Formula; Symmetry; Case; Theory; Remark; Result; lab value
orthorhombic Mg14ZnGa; Amm2; -; DFT (PBE); -; electronic DOS in a window of about ±0.4 eV centered on the Fermi energy 0.376 states/eV per atom; -
NiAl7; C2/m; -; DFT (r2SCAN); -; calculated E_g 0.00 eV; -
orthorhombic TbAl4; Imma; (001)-plane biaxial strain: -3%; DFT (PBEsol); -; "electronic DOS in a window of about ±0.2 eV centered on the Fermi energy 1.551 states/eV per atom; spin polarization near the Fermi level -85.80 %; largest on-site spin moment 5.910 μB; energy difference ΔE with respect to the unstrained lattice 16.37 meV atom⁻¹; half-trace of the in-plane stress tensor (compression negative) -5.085 GPa"; -
rhombohedral BaTi2HfO6; R32; under 3 GPa; DFT (PBEsol); -; magnetization M 0.13 Bohr magnetons per atom; -
hexagonal VTaNb2N4; P-6m2; 9% unlike-species pairs, P-6m2 ordering; DFT (LDA); doubtful: it includes the strain energy of another functional's geometry; E_rel (reference: P3m1 ordering, 9% unlike pairs) -0.098 meV atom⁻¹; -
tetragonal PtPbSeTe; P4/mmm; -; r2SCAN+SOC; -; enthalpy of formation -0.08 eV per atom; -
B2 CuTi; Pm-3m; -; RPBE; -; "electronic DOS in a window of about ±0.2 eV centered on the Fermi energy 0.738 states/eV per atom; Fermi-surface average of v_F 3.118 10⁵ m/s; spin polarization near the Fermi level -3.99 %; largest on-site spin moment 0.744 μB"; -
monoclinic W2Mo2S3Te5; Pm; -; rev-vdW-DF2; -; "a-axis length 5.861 Å; b 3.388 Å; length of lattice vector c 13.58 Å; density 7.967 g cm⁻³; average nearest-neighbour interatomic distance 2.602 Å; β angle of the conventional unit cell 90.05 deg"; -
alpha-GaPO4; P3121; +1.2% biaxial strain in the (0001) plane; PET-OMat-S+D3(BJ) (machine-learned potential); -; volume 13.2 Å³/atom; unstrained GaPO4 (P3121): volume = 12.60 Å³/atom (173 K, diffraction)
trigonal Ag2CoAl; P3m1; under 2.5 GPa; CHGNet 0.3.0 (machine-learned potential); -; volume 15.1 Å³/atom; -
hexagonal InAlO3; P63/mmc; (0001)-plane biaxial strain: -0.75%; DFT (r2SCAN); -; "hole effective mass (harmonic mean over directions) 1.535 m_0; energy difference ΔE with respect to the unstrained lattice 1.604 meV atom⁻¹; half-trace of the in-plane stress tensor (compression negative) -2.720 GPa"; -
NbTa5C6; P-3m1; -; PET-OMAD-S (machine-learned potential); -; volume 11.0 Å³/atom; -
hexagonal cadmium monosulfide; -; -; SevenNet-l3i5 (machine-learned potential); -; volume 26.2 Å³/atom; volume = 25.12 Å³/atom (diffraction)
hexagonal Co3Pd; P-6m2; -; DFT (PBEsol); -; volume 11.6 Å³/atom; -
tetragonal Sr2CaZr2O7; I4mm; -; DFT (PBE); -; enthalpy of formation -3.17 eV per atom; -
Hg5Se2Te3; I-4m2; -; DFT (PBE); -; wavenumber of the lowest-lying optical phonon at the Brillouin zone centre (negative if imaginary) 14.95 cm⁻¹; -
hexagonal ReSSe; P63mc; -; PBE+D3(BJ); -; enthalpy of formation -0.27 eV per atom; -
trigonal Cd5HgS5Se; P3m1; under 0.5 GPa; DFT (PBE); -; hole effective mass (harmonic mean over directions) 0.243 m_0; -
cubic Ti2MnSn; Fm-3m; -; DFT (LDA); doubtful; "electronic DOS in a window of about ±0.2 eV centered on the Fermi energy 1.344 states/eV per atom; Fermi-surface average of v_F 1.624 10⁵ m/s"; -
trigonal GaAlN2; P3m1; -; DFT (PBE); -; electron effective mass 0.27 m_0; -
Mg4P2Se; P4/mmm; -; r2SCAN+rVV10; -; electronic DOS in a window of about ±0.2 eV centered on the Fermi energy 0.404 states/eV per atom; -
AuGaS2; P4/nmm; -; DFT (PBEsol); -; calculated E_g 0.00 eV; -
Cu2GaAlO4; P-3m1; +2% biaxial strain in the (0001) plane, other dimensions held; SevenNet-l3i5 (machine-learned potential); -; "energy difference ΔE with respect to the unstrained lattice 8.249 meV atom⁻¹; half-trace of the in-plane stress tensor (compression negative) 5.887 GPa"; -
rhombohedral AlInN2; R3m; ε_biax = +2% in the (0001) plane, all other strains zero; HSE06@PBE; -; calculated direct gap E_g,dir 1.813 eV; Al0.5In0.5N (alloy, wurtzite, P63mc): optical gap = 2.56 eV (film, sputtered on sapphire, degenerate n-type 10^20-10^21 cm-3, Burstein-Moss shifted)